{"compound": "CrF4In2", "space_group": "I4/mmm", "method": "r2SCAN+rVV10", "net moment [μB per atom]": 0.53}
{"compound": "CuS", "space_group": "P42/mmc", "method": "DFT (PBEsol)", "volume [Å³ per atom]": 17.5, "experimental value": "CuS (P63/mmc): volume 17.04 Å³/atom (diffraction)"}
{"compound": "rocksalt CV", "space_group": "Fm-3m", "method": "r2SCAN meta-GGA", "density of states within about 0.2 eV of the Fermi level [states/eV per atom]": 0.542, "mean Fermi velocity [10⁵ m/s]": 4.869, "shear modulus (Hill average) [GPa]": 231.7, "Young's modulus (Hill average) [GPa]": 560.5, "elastic constant C11 [GPa]": 669.4, "elastic constant C12 [GPa]": 147.9, "experimental value": "shear modulus 163 GPa (polycrystal, 298 K), Young's modulus 430 GPa (cubic)"}
{"compound": "Al3Ga2N6Y", "space_group": "P3m1", "method": "DFT (PBE)", "hole mass (harmonic mean over directions) [m_e]": 1.030}
{"compound": "CdGeO2", "space_group": "Pnma", "method": "rev-vdW-DF2", "volume [Å³ per atom]": 15.1}
{"compound": "TiO2-II", "space_group": "Pbcn", "method": "DFT-LDA", "remark": "doubtful", "mean electron mass [electron masses]": 1.91, "experimental value": "TiO2 (anatase, I41/amd): electron mass 1 m_e (single crystal)"}
{"compound": "HgInNiO4", "space_group": "Imma", "method": "r2SCAN meta-GGA", "net moment [μB per atom]": 0.14}
{"compound": "CuCoAl2", "space_group": "Fm-3m", "method": "DFT-LDA", "density of states within about 0.2 eV of the Fermi level [states/eV per atom]": 0.525, "mean Fermi velocity [10⁵ m/s]": 5.498}
{"compound": "N2OTi2", "space_group": "Cmc21", "system": "+1.5% [100] uniaxial strain", "method": "PET-OMAD-S (machine-learned potential)", "volume [Å³ per atom]": 16.2}
{"compound": "GeO8Si2Sn", "space_group": "Pm", "system": "+1.6% [001] uniaxial strain", "method": "r2SCAN meta-GGA", "longest distance from Sn to its first shell of neighbours [Å]": 2.094, "mean transverse strain [%]": -0.533}
{"compound": "Cd3SeTe2", "space_group": "P3m1", "method": "PET-MAD-S 1.6 (machine-learned potential)", "lowest optical phonon at the zone centre (negative if imaginary) [cm⁻¹]": 23.58}
{"compound": "AsGaInSb", "space_group": "Pmm2", "system": "ε_biax = -1.6% in the (100) plane", "method": "DFT (PBEsol)", "lattice constant a [Å]": 4.337, "lattice constant b [Å]": 4.257, "lattice constant c [Å]": 6.027, "density [g/cm³]": 5.689, "mean distance to the nearest neighbour [Å]": 2.567, "shortest distance from Sb to its first shell of neighbours [Å]": 2.610}